First-principles data

36H-SiC (P3m1), +1% biaxial strain in the (0001) plane by PBEsol -> static εr 10.7; vs experimental value: unstrained SiC (4H, P63mc): static permittivity = 10.1 (298 K)
RuNb3C2N2 (P3m1) by GAM -> mean atomic volume 11.0 Å³/atom
Zr5Mn4Ru (P4/mmm) by SevenNet-0 (machine-learned potential) (remark: without LO-TO splitting) -> highest Γ-point phonon frequency 219 cm-1
SrCu4Sb4 (I4/m), on the lattice of SrAu4Sb4 by HSE06 -> calculated band gap 0.00 eV
AuZn5 (Amm2) by TPSS (remark: doubtful: it includes the strain energy of another functional's geometry) -> energy difference ΔE with respect to the Cmmm phase -14.68 meV atom⁻¹
Ba2Mn3Sb2O2 (I4/mmm) by WC -> calculated band gap 0.00 eV
Ba6SSe3Te2 (C2/m) by SevenNet-l3i5 (machine-learned potential) -> mean atomic volume 38.8 Å³/atom
Li4WO5 (I4) by HSE06+BSE -> binding energy Eb of the lowest-energy direct exciton 1.518 eV, energy of the first bright exciton 3.805 eV, refractive index at λ = 589 nm from the Bethe–Salpeter equation 2.086
C12H8N2O4 (P-1), at 1 GPa by HSEsol -> calculated Eg (direct) 3.501 eV, directionally averaged hole effective mass (harmonic mean) 3.724 m_e
TaCo5Al4 (P4/mmm) by OFR2 -> calculated band gap 0.00 eV
Fe2Si (P-3m1), +0.8% uniaxial strain along [0001] by PBEsol -> net magnetic moment μ 0.67 Bohr magnetons per atom
MnPt3 (P6_3/mmc) by r2SCAN -> polycrystalline shear wave velocity 2.041 km s⁻¹, Debye temperature from elastic constants 276.6 K
Au6BBi2 (Fm-3m) by rev-vdW-DF2 -> ΔEf 0.17 eV/atom
MgBe4SSe4 (R3m), +3% biaxial strain in the (10-10) plane, other dimensions held by r2SCAN -> average nearest-neighbour interatomic distance 2.267 Å, shortest bond length from Mg to its first coordination sphere 2.478 Å, longest center-to-vertex distance in the Mg coordination polyhedron 2.657 Å
C12H12Cl4AuN2 (P-1), at 0.5 GPa by r2SCAN -> mean density of states in a window of roughly ±0.4 eV centred on EF 0.117 states/eV per atom
CoNi2Cu2Al5 (P4mm) by HSE06 (remark: without LO-TO splitting) -> highest Γ-point phonon frequency 378 cm-1
Au3InSnBi (R3) by r²SCAN+rVV10 -> mean density of states in a window of roughly ±0.2 eV centred on EF 0.399 states/eV per atom
Li2AgIn (F-43m) by WC -> ΔEf -0.32 eV/atom
ScPt5Sn2 (I4/mmm) by r2SCAN -> ΔEf -0.59 eV/atom
HfZrSi2As2 (P4mm) by PET-OMAD-S (machine-learned potential) (remark: without LO-TO splitting) -> highest Γ-point phonon frequency 325 cm-1
SrGeS3 (Pm-3m) by MACE-MPA-0 (machine-learned potential) -> polycrystalline longitudinal sound velocity 4.783 km s⁻¹, polycrystalline shear wave velocity 2.479 km s⁻¹, Debye temperature from elastic constants 293.3 K
MnFeCo4Ga2 (P4/mmm) by PBEsol (remark: without LO-TO splitting) -> highest Γ-point phonon frequency 305 cm-1
KNdSe2 (R-3m) by PBEsol -> mean density of states in a window of roughly ±0.2 eV centred on EF 1.642 states/eV per atom, average electron speed at the Fermi level 0.635 10⁵ m/s, spin polarization P close to the Fermi level 100 %, maximum local spin moment 2.948 Bohr magnetons
TiSiGe (Fdd2) by r2SCAN -> longest center-to-vertex distance in the Si coordination polyhedron 2.840 Å
Ta4V6PbSi (P-3m1) by PBEsol -> mean atomic volume 15.2 Å³/atom
IrCo4 (C2/m) by SOGGA -> net magnetic moment μ 1.23 Bohr magnetons per atom
KCN5O2 (Cc) by PET-MAD-S 1.6 (machine-learned potential) -> mean atomic volume 14.1 Å³/atom
CuAu-ordered Ga2PAs, +1% biaxial strain in the (001) plane by HSE06@PBE -> calculated band gap 1.77 eV; vs experimental value: unstrained Ga2PAs (alloy, F-43m): band gap = 2.0 eV (300 K)
LiSc2OsO6 (P21/c), +1.5% biaxial strain in the (001) plane by r2SCAN -> net magnetic moment μ 0.30 Bohr magnetons per atom
TiMn2Se6 (P-3m1), at 3 GPa by r²SCAN+rVV10 -> mean atomic volume 20.0 Å³/atom
Cd2Ge3O8 (C2/m), -2.4% uniaxial strain along [100] by r2SCAN -> E(ε) − E(0) 3.918 meV atom⁻¹, σ (uniaxial, tension positive) -4.396 GPa
BeHgSi2N4 (C222) by PET-MAD-S 1.6 (machine-learned potential) (remark: without LO-TO splitting) -> highest Γ-point phonon frequency 1232 cm-1